- InAl3As3Bi (P3m1, trigonal): BEEF-vdW C44 23.01 GPa, VRH Poisson's ratio 0.271, isotropic aggregate VP 4.302 km s⁻¹, polycrystalline shear wave velocity 2.412 km s⁻¹, Debye temperature from elastic constants 264.4 K
- MoNb2W3 intermetallic (P4/mmm, tetragonal): HISS calculated energy gap 0.0 eV
- Cs3K2AuSb2 (R-3m), +2.4% biaxial strain in the (0001) plane: r2SCAN+D3(BJ) atomic volume 42 Å³/atom
- WFe2Ni (P4/mmm), at 7.5 GPa: PBEsol (remark: doubtful: two programs disagree under PBEsol) electronic DOS in a window of about ±0.2 eV centered on the Fermi energy 0.868 states/eV per atom
- Mo6RhNi (Pm-3): HSE06 heat of formation 0.1 eV per atom
- In3AlAs3Sb (Pmm2): r2SCAN (remark: without LO-TO splitting) highest-frequency Γ mode without LO–TO splitting 336 cm^-1
- Ca2SnO4 (Pbam), at 9 GPa: rigid-ion Morse (force field) atomic volume 12 Å³/atom [experiment: Ca2SnO4 (Pbam) at ambient pressure: volume 13.02 Å³/atom (diffraction)]
- Cs2Ba2AsSb (P4mm, tetragonal), at 1 gigapascals: r2SCAN (remark: without LO-TO splitting) highest-frequency Γ mode without LO–TO splitting 125 cm^-1